Simulation summary

| crystal | space group | system | functional | remark | V/N [Å³ per atom] | expt. |
|---|---|---|---|---|---|---|
| monoclinic Sr$_{4}$CrFeO$_{6}$ | C2/m, No. 12 | uniaxially strained by -1.6% along [001] | PBEsol | doubtful | 14.0 | - |
| tetragonal Ca$_{2}$CdPt$_{4}$Ge$_{3}$ | P$\bar{4}$m2, No. 115 | - | HISS | - | 19.3 | - |
| tetragonal GdNb$_{2}$Al$_{4}$ | I4/mmm, No. 139 | - | r²SCAN | - | 18.6 | - |
| C3H9In | P42/n | at 3 GPa | HSE06+D3(BJ) | - | 8.2 | C3H9In (P42/n) at ambient pressure: volume = 10.27 Å³/atom (100 K, diffraction) |
| Sc2STe2 | R-3m | - | rev-vdW-DF2 | - | 25.2 | - |
| Li4SiGeS6 | Cm | - | r²SCAN | - | 19.6 | - |
| monoclinic Mg$_{2}$ZnAl$_{2}$ | P2/m, No. 10 | - | PET-MAD-S 1.6 (machine-learned potential) | doubtful | 17.9 | - |
| hexagonal Hg$_{3}$S$_{2}$Se | P6$_{3}$mc, No. 186 | - | r²SCAN | - | 27.3 | - |
| monoclinic Ta$_{2}$WSnS$_{8}$ | Cm, No. 8 | P = 2 GPa | rev-vdW-DF2 | - | 19.1 | - |
| η-AuSn$_{4}$ | Ccce, No. 68 | uniaxially strained by +3% along [010] | LDA | - | 24.8 | unstrained AuSn4 (Aea2): volume = 24.84 Å³/atom (diffraction) |
| orthorhombic Mg$_{2}$MoO$_{5}$ | Cmcm, No. 63 | - | r²SCAN | - | 11.8 | - |
| hexagonal ScAuAl | P$\bar{6}$2c, No. 190 | ε$_{biax}$ = -1.6% in the (10$\bar{1}$0) plane | HSE06 | - | 18.2 | - |
| SrAl2PtO6 | R-3 | - | r²SCAN | - | 13.0 | - |
| orthorhombic Ag$_{2}$GeSTe$_{2}$ | Cmc2$_{1}$, No. 36 | - | PET-OMAD-S+D3(BJ) (machine-learned potential) | - | 25.6 | - |
| orthorhombic Mg$_{2}$Al | Pnma, No. 62 | - | r²SCAN | - | 20.3 | - |
| cubic V$_{3}$Ag | Pm$\bar{3}$m, No. 221 | P = 7.5 GPa | PET-MAD-S 1.6 (machine-learned potential) | - | 13.8 | - |
| SbS | P-3m1 | -0.5% biaxial strain in the (0001) plane | LDA | - | 23.8 | - |
| orthorhombic Ag$_{3}$BrI$_{2}$ | Imm2, No. 44 | - | r²SCAN | - | 33.7 | - |
| tetragonal ordered Fe$_{3}$Sn$_{0.5}$Si$_{0.5}$ | P4/mmm, No. 123 | spin-polarized, FM | PBEsol | - | 11.8 | - |
| trigonal InGa$_{7}$Se$_{7}$S | P3m1, No. 156 | ε$_{biax}$ = +2% in the (0001) plane | rev-vdW-DF2 | - | 25.8 | - |
| Ba2NiF6 | P-3m1 | - | PET-OMat-S (machine-learned potential) | - | 15.0 | - |
| hexagonal Zr$_{3}$CrAl$_{3}$Si$_{2}$ | P$\bar{6}$2m, No. 189 | - | SevenNet-l3i5 (machine-learned potential) | - | 17.0 | - |
| Al4B3P3As4 | R3m | -0.75% uniaxial strain along [0001] | r²SCAN | - | 17.9 | - |
| orthorhombic Ta$_{4}$CoNi$_{3}$Si$_{4}$ | Pmm2, No. 25 | - | PBEsol | - | 14.8 | - |